{"compound": "RbCaBr3", "space_group": "Pm-3m", "method": "SevenNet-0 (machine-learned potential)", "remark": "without LO-TO splitting", "highest optical phonon frequency at Γ [cm^-1]": 188}
{"compound": "tetragonal Cs₂SiCl₂F₄", "space_group": "I4/mmm", "system": "+1% (110) biaxial strain", "method": "r2SCAN", "electron effective mass m* [m₀]": 0.51}
{"compound": "Sr2HfMnO6", "space_group": "P4/mmm", "system": "started as P4/mmm", "method": "PBEsol", "remark": "not the ground state", "total magnetic moment per atom [μ_B/atom]": 0.3}
{"compound": "TiMoN2", "space_group": "P-3m1", "method": "r2SCAN", "mass per unit volume [g/cm^3]": 7.252, "nearest-neighbor distance averaged over all atoms [angstrom]": 2.138, "lattice parameter along the a axis [angstrom]": 2.863, "lattice constant c [angstrom]": 5.543, "mean distance between the titanium site and the 6 closest atoms [angstrom]": 2.118}
{"compound": "t-ZrO₂", "system": "-0.5% uniaxial strain parallel to [001]", "method": "PBE", "total energy per atom referenced to zero strain [meV/atom]": 0.268, "stress along the uniaxial loading direction (positive for tension) [GPa]": -1.256}
{"compound": "rhombohedral V₂O₃", "method": "PBEsol", "average volume per atom [Å³ per atom]": 9, "experimental value": "volume = 9.86 Å³/atom (diffraction)"}
{"compound": "hexagonal Laves phase Al₂Hf", "method": "r2SCAN", "average volume per atom [Å³ per atom]": 17}
{"compound": "tetragonal AlFeLa₂O₆", "space_group": "P4/mmm", "method": "PBEsol", "ΔEf [eV per atom]": -3.0}
{"compound": "zinc-blende HfC", "method": "PBE0@PBE", "remark": "doubtful: the step to a band edge, which was taken from another method's bands, may not hold here", "theoretical smallest direct gap [eV]": 1.691}
{"compound": "Ag", "space_group": "Fm-3m", "method": "PBE", "average volume per atom [Å³ per atom]": 18, "experimental value": "volume = 17.05 Å³/atom (293 K, diffraction)"}
{"compound": "tetragonal ordered Mg₀.₂₅Zn₀.₇₅O", "space_group": "I4̄2m", "method": "r2SCAN", "lattice parameter along the a axis [angstrom]": 4.561, "lattice constant c [angstrom]": 9.106, "mass per unit volume [g/cm^3]": 4.987, "nearest-neighbor distance averaged over all atoms [angstrom]": 1.967}
{"compound": "Sc5In2N7", "space_group": "I4/mmm", "system": "+2% biaxial strain in the (110) plane, other dimensions held", "method": "PBE", "total energy per atom referenced to zero strain [meV/atom]": 11.66, "average in-plane stress (σxx + σyy)/2 (tensile > 0) [GPa]": 7.615}
{"compound": "hexagonal MoSSe", "space_group": "P6̄m2", "system": "+1% uniaxial strain parallel to [0001]", "method": "SevenNet-l3i5+D3(BJ) (machine-learned potential)", "total energy per atom referenced to zero strain [meV/atom]": 0.302, "stress along the uniaxial loading direction (positive for tension) [GPa]": 0.499}
{"compound": "pyrite-type ZnSe₂", "method": "LDA", "theoretical smallest direct gap [eV]": 0.681}
{"compound": "trigonal Mg₃SeTe₂", "space_group": "P3m1", "system": "+0.5% (0001) biaxial strain", "method": "CHGNet 0.3.0+D3(BJ) (machine-learned potential)", "average volume per atom [Å³ per atom]": 30}
{"compound": "famatinite-type Cu₃AsSe₄", "system": "+1% (001) biaxial strain", "method": "RPBE", "DOS near EF (about ±0.2 eV) [states/eV per atom]": 0.333}